{"formula": "GeO₂ (germanium dioxide)", "sg": "C2/m", "xc": "rigid-ion Morse (force field)", "volume [Å³ per atom]": 24.0, "expt.": "GeO2 (P42/mnm): volume = 9.21 Å³/atom (diffraction)"}
{"formula": "stannite-type copper zinc germanium selenide", "xc": "PET-OMAD-S (machine-learned potential)", "volume [Å³ per atom]": 21.4, "expt.": "volume = 21.73 Å³/atom (diffraction)"}